{"formula": "Al1 Ga1 N2", "sg": "Pm, #6", "case": "biaxial ε∥ = +2.4%, (010) plane", "xc": "PET-MAD-S 1.6 (machine-learned potential)", "V/N [A^3/atom]": 11.3}
{"formula": "Ge3 Si1", "sg": "P3m1, #156", "case": "biaxial ε∥ = -4.5%, (0001) plane", "xc": "PBE", "lattice parameter along the a axis [angstrom]": 3.824, "lattice parameter c [angstrom]": 13.34, "mass per unit volume [g/cm³]": 4.838, "avg. NN distance rNN [angstrom]": 2.381, "shortest Ge–X distance (X in the first shell) [angstrom]": 2.366, "maximum distance from Ge to its first-shell neighbors [angstrom]": 2.476}
{"formula": "SRO", "sg": "Imma, #74", "xc": "PW91", "total magnetic moment per atom [Bohr magnetons per atom]": 0.38, "observed": "SrRuO3 (Pnma): saturation moment per atom 0.32 μB"}
{"formula": "Al2 Nb1 Pt1", "sg": "I-4m2, #119", "xc": "PBEsol", "ΔHf [eV/atom]": -0.54}
{"formula": "Hf3 O8 Zr1", "sg": "P1, #1", "case": "under +3% shear between [010] and [001]", "xc": "HSE06@PBE", "computed band-gap energy [eV]": 5.82}
{"formula": "La2Pd2ZnSn", "sg": "Pc", "case": "+1.2% biaxial strain in the (100) plane", "xc": "PBEsol", "computed band-gap energy [eV]": 0.00}
{"formula": "C1 N1 Zr2", "sg": "Fmmm, #69", "xc": "PET-OMat-S (machine-learned potential)", "ΔHf [eV/atom]": -1.42}
{"formula": "Ge1 Pt4 Si3", "sg": "Cmc21, #36", "case": "biaxial ε∥ = -0.5%, (001) plane", "xc": "PET-OMAD-S (machine-learned potential)", "V/N [A^3/atom]": 15.1}
{"formula": "Hf1 O8 Si1 Zr2", "sg": "Amm2, #38", "xc": "PBEsol", "electron effective mass m* [m0]": 0.78}
{"formula": "Ge2 N4 Sn1", "sg": "Imma, #74", "case": "biaxial ε∥ = -2%, (001) plane", "xc": "PBEsol", "elastic strain energy [meV/atom]": 10.40, "average in-plane stress (σxx + σyy)/2 (tensile > 0) [GPa]": -7.798}
{"formula": "Ba2 Nb1 O6 Ti1", "sg": "P4/mmm, #123", "case": "under +6.75% shear between [100] and [001]", "xc": "PET-OMat-S (machine-learned potential)", "elastic strain energy [meV/atom]": 18.52, "shearing stress [GPa]": 6.438}
{"formula": "bismuth scandate", "sg": "R3c, #161", "xc": "PBE", "computed smallest direct gap [eV]": 3.022}
{"formula": "IrNiGeSi", "sg": "Pmc21", "xc": "MACE-MPA-0 (machine-learned potential)", "bulk elastic modulus [GPa]": 169}
{"formula": "1T-platinum disulfide", "sg": "P-3m1, #164", "case": "using the PtSe2 cell parameters", "xc": "LDA", "remark": "without LO-TO splitting", "maximum zone-center phonon frequency (no LO-TO splitting) [cm-1]": 304, "observed": "PtS2 (P-3m1): highest zone-centre phonon 343 cm⁻¹ (film, Raman)"}
{"formula": "S1 Ta1 Te1", "sg": "F-43m, #216", "xc": "PBE", "remark": "doubtful: the average over energy may be far from the value at the Fermi level itself, and can even change the other way", "density of states N(E) averaged over approximately EF ± 0.4 eV [states/eV per atom]": 0.651}
{"formula": "Co6 Ni5 Rh1", "sg": "P3m1, #156", "case": "ε_[0001] = -0.8%, uniaxial", "xc": "PBE", "computed band-gap energy [eV]": 0.00}